First-principles data

At the the Boltzmann equation for a metal (on r²SCAN's electron-phonon coupling, with PBEsol's spin-orbit correction) level, HfGe2 (space group Cmcm) shows a r2SCAN electron mean free path at 300 K, including any spin-orbit correction of 9.1 nm, a phonon contribution to the electrical resistivity at 300 K at the r2SCAN level, with any spin-orbit coupling (SOC) correction included of 29.25 μΩ cm, a r2SCAN square-wire resistivity ρ (w = 8 nm, T = 300 K, any SOC correction included) of 43.0 μΩ cm, a Drude transport lifetime τtr at T = 300 K of 13.0 fs, a r2SCAN electrical resistivity anisotropy ratio (max/min, including any SOC correction) of 3.19 and a phonon-limited resistivity at 300 K along the most conductive direction (r2SCAN, with any spin-orbit correction) of 22.24 μΩ cm. According to the Boltzmann equation for a metal (on r²SCAN's electron-phonon coupling, with PBEsol's spin-orbit correction), Th2Tl (space group I4/mcm, tetragonal) has a r2SCAN electron mean free path at 300 K, including any spin-orbit correction of 4.2 nm, a phonon contribution to the electrical resistivity at 300 K at the r2SCAN level, with any spin-orbit coupling (SOC) correction included of 59.93 μΩ cm, a r2SCAN square-wire resistivity ρ (w = 8 nm, T = 300 K, any SOC correction included) of 58.8 μΩ cm, a τ_Drude (300 K, r2SCAN, SOC-corrected where applicable) of 10.7 fs, a maximum-to-minimum directional resistivity ratio of 1.80 and a phonon contribution to the resistivity at T = 300 K along the best-conducting axis of 42.12 μΩ cm. At the phonons alone in r²SCAN, at 300 K level, Ca3Ga4 (space group Immm, orthorhombic) shows a r2SCAN electron mean free path at 300 K, including any spin-orbit correction of 4.6 nm and a phonon contribution to the electrical resistivity at 300 K at the r2SCAN level, with any spin-orbit coupling (SOC) correction included of 47.22 μΩ cm. At the phonons alone in r²SCAN, at 300 K level, La2Cu4Zn5 (space group Fmmm, orthorhombic) shows a r2SCAN electron mean free path at 300 K, including any spin-orbit correction of 5.5 nm and a phonon contribution to the electrical resistivity at 300 K at the r2SCAN level, with any spin-orbit coupling (SOC) correction included of 32.30 μΩ cm. At the the Boltzmann equation for a metal (on r²SCAN's electron-phonon coupling, with PBEsol's spin-orbit correction) level, Zr4AuIn3 (space group P4/mmm, tetragonal) shows a r2SCAN electron mean free path at 300 K, including any spin-orbit correction of 7.0 nm, a phonon contribution to the electrical resistivity at 300 K at the r2SCAN level, with any spin-orbit coupling (SOC) correction included of 27.00 μΩ cm, a r2SCAN square-wire resistivity ρ (w = 8 nm, T = 300 K, any SOC correction included) of 28.2 μΩ cm, a τ_Drude (300 K, r2SCAN, SOC-corrected where applicable) of 11.9 fs, a maximum-to-minimum directional resistivity ratio of 3.49 and a phonon contribution to the resistivity at T = 300 K along the best-conducting axis of 20.57 μΩ cm. At the phonons alone in r²SCAN, at 300 K level, Sc4MgAg3 (space group Pmmm, orthorhombic) shows a r2SCAN electron mean free path at 300 K, including any spin-orbit correction of 3.8 nm and a phonon contribution to the electrical resistivity at 300 K at the r2SCAN level, with any spin-orbit coupling (SOC) correction included of 38.66 μΩ cm. At the phonons alone in r²SCAN, at 300 K level, La3MgO (space group Pm-3m, cubic) shows a r2SCAN electron mean free path at 300 K, including any spin-orbit correction of 5.4 nm and a phonon-limited electrical resistivity at 300 K of 26.01 μΩ cm. At the phonons alone in r²SCAN, at 300 K level, ε-Ti2N (space group P42/mnm) shows a r2SCAN electron mean free path at 300 K, including any spin-orbit correction of 5.9 nm and a phonon contribution to the electrical resistivity at 300 K at the r2SCAN level, with any spin-orbit coupling (SOC) correction included of 22.93 μΩ cm. At the the Boltzmann equation for a metal (on r²SCAN's electron-phonon coupling, with PBEsol's spin-orbit correction) level, beta-Ta2N shows a r2SCAN electron mean free path at 300 K, including any spin-orbit correction of 5.4 nm, a phonon-limited electrical resistivity at 300 K of 32.83 μΩ cm, a r2SCAN square-wire resistivity ρ (w = 8 nm, T = 300 K, any SOC correction included) of 29.3 μΩ cm, a τ_Drude (300 K, r2SCAN, SOC-corrected where applicable) of 9.9 fs, a r2SCAN electrical resistivity anisotropy ratio (max/min, including any SOC correction) of 2.26 and a phonon-limited resistivity at 300 K along the most conductive direction (r2SCAN, with any spin-orbit correction) of 20.62 μΩ cm. When Ta2N (hexagonal) is measured, the resistivity is 263 μΩ cm. According to phonons alone in r²SCAN, at 300 K, TiNbTc2 (space group Fm-3m, cubic) has a r2SCAN electron mean free path at 300 K, including any spin-orbit correction of 8.9 nm and a phonon-limited electrical resistivity at 300 K of 10.10 μΩ cm. At the the Boltzmann equation for a metal (on r²SCAN's electron-phonon coupling, with PBEsol's spin-orbit correction) level, PtSn4 (space group Ccce, orthorhombic) shows a r2SCAN electron mean free path at 300 K, including any spin-orbit correction of 8.9 nm, a phonon-limited electrical resistivity at 300 K of 35.48 μΩ cm, a r2SCAN square-wire resistivity ρ (w = 8 nm, T = 300 K, any SOC correction included) of 55.9 μΩ cm, a τ_Drude (300 K, r2SCAN, SOC-corrected where applicable) of 12.3 fs, a r2SCAN electrical resistivity anisotropy ratio (max/min, including any SOC correction) of 1.24 and a phonon-limited resistivity at 300 K along the most conductive direction (r2SCAN, with any spin-orbit correction) of 32.67 μΩ cm. Measurements on it find a resistivity of 42 μΩ cm (orthorhombic PtSn4 type, single crystal, 295 K, electrical transport). At the phonons alone in r²SCAN, at 300 K level, body-centered cubic Mo shows a r2SCAN electron mean free path at 300 K, including any spin-orbit correction of 13.1 nm and a phonon contribution to the electrical resistivity at 300 K at the r2SCAN level, with any spin-orbit coupling (SOC) correction included of 5.46 μΩ cm. According to the Boltzmann equation for a metal (on r²SCAN's electron-phonon coupling, with PBEsol's spin-orbit correction), Sc6SbS5 (space group C2/m, monoclinic) has a r2SCAN electron mean free path at 300 K, including any spin-orbit correction of 3.0 nm, a phonon-limited electrical resistivity at 300 K of 58.99 μΩ cm, a r2SCAN square-wire resistivity ρ (w = 8 nm, T = 300 K, any SOC correction included) of 70.7 μΩ cm, a τ_Drude (300 K, r2SCAN, SOC-corrected where applicable) of 6.1 fs, a r2SCAN electrical resistivity anisotropy ratio (max/min, including any SOC correction) of 1.50 and a phonon-limited resistivity at 300 K along the most conductive direction (r2SCAN, with any spin-orbit correction) of 51.93 μΩ cm. At the the Boltzmann equation for a metal (on r²SCAN's electron-phonon coupling, with PBEsol's spin-orbit correction) level, Ta2NbC3 (space group Immm) shows a r2SCAN electron mean free path at 300 K, including any spin-orbit correction of 3.7 nm, a phonon contribution to the electrical resistivity at 300 K at the r2SCAN level, with any spin-orbit coupling (SOC) correction included of 22.43 μΩ cm, a r2SCAN square-wire resistivity ρ (w = 8 nm, T = 300 K, any SOC correction included) of 25.4 μΩ cm, a Drude transport lifetime τtr at T = 300 K of 3.93 fs, a r2SCAN electrical resistivity anisotropy ratio (max/min, including any SOC correction) of 1.17 and a phonon-limited resistivity at 300 K along the most conductive direction (r2SCAN, with any spin-orbit correction) of 20.71 μΩ cm. At the the Boltzmann equation for a metal (on r²SCAN's electron-phonon coupling, with PBEsol's spin-orbit correction) level, Mg3TaIr4 (space group P4/mmm, tetragonal) shows a r2SCAN electron mean free path at 300 K, including any spin-orbit correction of 39.4 nm, a phonon-limited electrical resistivity at 300 K of 5.04 μΩ cm, a r2SCAN square-wire resistivity ρ (w = 8 nm, T = 300 K, any SOC correction included) of 8.1 μΩ cm, a τ_Drude (300 K, r2SCAN, SOC-corrected where applicable) of 44.2 fs, a r2SCAN electrical resistivity anisotropy ratio (max/min, including any SOC correction) of 1.56 and a phonon-limited resistivity at 300 K along the most conductive direction (r2SCAN, with any spin-orbit correction) of 3.84 μΩ cm. According to phonons alone in r²SCAN, at 300 K, Ni2TiAl (space group Fm-3m, cubic) has a r2SCAN electron mean free path at 300 K, including any spin-orbit correction of 2.5 nm and a phonon contribution to the electrical resistivity at 300 K at the r2SCAN level, with any spin-orbit coupling (SOC) correction included of 41.94 μΩ cm. According to phonons alone in r²SCAN, at 300 K, Ti6CrRh5 (space group Cmmm, orthorhombic) has a r2SCAN electron mean free path at 300 K, including any spin-orbit correction of 2.5 nm and a phonon contribution to the electrical resistivity at 300 K at the r2SCAN level, with any spin-orbit coupling (SOC) correction included of 49.63 μΩ cm. At the phonons alone in r²SCAN, at 300 K level, La4S3 (space group Cmmm) shows a r2SCAN electron mean free path at 300 K, including any spin-orbit correction of 5.9 nm and a phonon-limited electrical resistivity at 300 K of 49.77 μΩ cm. At the phonons alone in r²SCAN, at 300 K level, B1 ScAs shows a r2SCAN electron mean free path at 300 K, including any spin-orbit correction of 29.6 nm and a phonon contribution to the electrical resistivity at 300 K at the r2SCAN level, with any spin-orbit coupling (SOC) correction included of 18.33 μΩ cm. According to the Boltzmann equation for a metal (on r²SCAN's electron-phonon coupling, with PBEsol's spin-orbit correction), NaTl5Pb5 (space group Cm, monoclinic) has a r2SCAN electron mean free path at 300 K, including any spin-orbit correction of 2.1 nm, a phonon contribution to the electrical resistivity at 300 K at the r2SCAN level, with any spin-orbit coupling (SOC) correction included of 118.37 μΩ cm, a r2SCAN square-wire resistivity ρ (w = 8 nm, T = 300 K, any SOC correction included) of 123.4 μΩ cm, a τ_Drude (300 K, r2SCAN, SOC-corrected where applicable) of 3.1 fs, a maximum-to-minimum directional resistivity ratio of 1.49 and a phonon contribution to the resistivity at T = 300 K along the best-conducting axis of 103.99 μΩ cm. At the phonons alone in r²SCAN, at 300 K level, La4As3S (space group Cmmm, orthorhombic) shows a r2SCAN electron mean free path at 300 K, including any spin-orbit correction of 12.6 nm and a phonon contribution to the electrical resistivity at 300 K at the r2SCAN level, with any spin-orbit coupling (SOC) correction included of 24.52 μΩ cm. At the the Boltzmann equation for a metal (on r²SCAN's electron-phonon coupling, with PBEsol's spin-orbit correction) level, CaSc2Pt3 (space group P4/mmm, tetragonal) shows a r2SCAN electron mean free path at 300 K, including any spin-orbit correction of 9.8 nm, a phonon contribution to the electrical resistivity at 300 K at the r2SCAN level, with any spin-orbit coupling (SOC) correction included of 11.50 μΩ cm, a r2SCAN square-wire resistivity ρ (w = 8 nm, T = 300 K, any SOC correction included) of 15.2 μΩ cm, a Drude transport lifetime τtr at T = 300 K of 11.5 fs, a r2SCAN electrical resistivity anisotropy ratio (max/min, including any SOC correction) of 1.10 and a phonon-limited resistivity at 300 K along the most conductive direction (r2SCAN, with any spin-orbit correction) of 11.15 μΩ cm. According to phonons alone in r²SCAN, at 300 K, ScAg2In4 (space group P4/mmm, tetragonal) has a r2SCAN electron mean free path at 300 K, including any spin-orbit correction of 10.6 nm and a phonon contribution to the electrical resistivity at 300 K at the r2SCAN level, with any spin-orbit coupling (SOC) correction included of 16.92 μΩ cm. At the phonons alone in r²SCAN, at 300 K level, Ba4Ag3In (space group Pmm2, orthorhombic) shows a r2SCAN electron mean free path at 300 K, including any spin-orbit correction of 4.9 nm and a phonon contribution to the electrical resistivity at 300 K at the r2SCAN level, with any spin-orbit coupling (SOC) correction included of 70.61 μΩ cm. At the the Boltzmann equation for a metal (on r²SCAN's electron-phonon coupling, with PBEsol's spin-orbit correction) level, TaMo2B2 (space group P4/mbm, tetragonal) shows a r2SCAN electron mean free path at 300 K, including any spin-orbit correction of 3.6 nm, a phonon contribution to the electrical resistivity at 300 K at the r2SCAN level, with any spin-orbit coupling (SOC) correction included of 37.74 μΩ cm, a r2SCAN square-wire resistivity ρ (w = 8 nm, T = 300 K, any SOC correction included) of 46.7 μΩ cm, a Drude transport lifetime τtr at T = 300 K of 6.12 fs, a r2SCAN electrical resistivity anisotropy ratio (max/min, including any SOC correction) of 1.60 and a phonon-limited resistivity at 300 K along the most conductive direction (r2SCAN, with any spin-orbit correction) of 33.02 μΩ cm. At the the Boltzmann equation for a metal (on r²SCAN's electron-phonon coupling, with PBEsol's spin-orbit correction) level, ThZr4 (space group I4/m) shows a r2SCAN electron mean free path at 300 K, including any spin-orbit correction of 1.6 nm, a phonon contribution to the electrical resistivity at 300 K at the r2SCAN level, with any spin-orbit coupling (SOC) correction included of 87.08 μΩ cm, a r2SCAN square-wire resistivity ρ (w = 8 nm, T = 300 K, any SOC correction included) of 95.2 μΩ cm, a Drude transport lifetime τtr at T = 300 K of 4.4 fs, a r2SCAN electrical resistivity anisotropy ratio (max/min, including any SOC correction) of 1.09 and a phonon-limited resistivity at 300 K along the most conductive direction (r2SCAN, with any spin-orbit correction) of 82.43 μΩ cm. According to the Boltzmann equation for a metal (on r²SCAN's electron-phonon coupling, with PBEsol's spin-orbit correction), Ta5Ge3 (space group I4/mcm, tetragonal) has a r2SCAN electron mean free path at 300 K, including any spin-orbit correction of 4.6 nm, a phonon-limited electrical resistivity at 300 K of 41.74 μΩ cm, a r2SCAN square-wire resistivity ρ (w = 8 nm, T = 300 K, any SOC correction included) of 55.1 μΩ cm, a τ_Drude (300 K, r2SCAN, SOC-corrected where applicable) of 9.1 fs, a r2SCAN electrical resistivity anisotropy ratio (max/min, including any SOC correction) of 1.21 and a phonon-limited resistivity at 300 K along the most conductive direction (r2SCAN, with any spin-orbit correction) of 39.34 μΩ cm. When it is measured, the resistivity is 159.9 μΩ cm (α, 298 K). According to phonons alone in r²SCAN, at 300 K, La3ZnO (space group Imma, orthorhombic) has a r2SCAN electron mean free path at 300 K, including any spin-orbit correction of 2.7 nm and a phonon contribution to the electrical resistivity at 300 K at the r2SCAN level, with any spin-orbit coupling (SOC) correction included of 92.37 μΩ cm. At the phonons alone in r²SCAN, at 300 K level, Sr2LaSi4 (space group Immm, orthorhombic) shows a r2SCAN electron mean free path at 300 K, including any spin-orbit correction of 3.9 nm and a phonon-limited electrical resistivity at 300 K of 67.63 μΩ cm. At the the Boltzmann equation for a metal (on r²SCAN's electron-phonon coupling, with PBEsol's spin-orbit correction) level, ZrSnTe (space group P4/nmm, tetragonal) shows a r2SCAN electron mean free path at 300 K, including any spin-orbit correction of 14.0 nm, a phonon-limited electrical resistivity at 300 K of 37.14 μΩ cm, a r2SCAN square-wire resistivity ρ (w = 8 nm, T = 300 K, any SOC correction included) of 73.3 μΩ cm, a τ_Drude (300 K, r2SCAN, SOC-corrected where applicable) of 36.0 fs, a r2SCAN electrical resistivity anisotropy ratio (max/min, including any SOC correction) of 9.21 and a phonon-limited resistivity at 300 K along the most conductive direction (r2SCAN, with any spin-orbit correction) of 26.10 μΩ cm. According to phonons alone in r²SCAN, at 300 K, TiAs (space group P6_3/mmc, hexagonal) has a r2SCAN electron mean free path at 300 K, including any spin-orbit correction of 6.7 nm and a phonon-limited electrical resistivity at 300 K of 36.64 μΩ cm. At the phonons alone in r²SCAN, at 300 K level, Sc4InN3 (space group P6_3/mmc, hexagonal) shows a r2SCAN electron mean free path at 300 K, including any spin-orbit correction of 13.8 nm and a phonon-limited electrical resistivity at 300 K of 15.65 μΩ cm.